Q: What does HSE06+D3 give for C20H16Br2 in P-1?
A: The volume is 10.7 Å³/atom.
In the lab, C20H16Br2 (P-1) shows a volume of 10.60 Å³/atom (133 K, diffraction).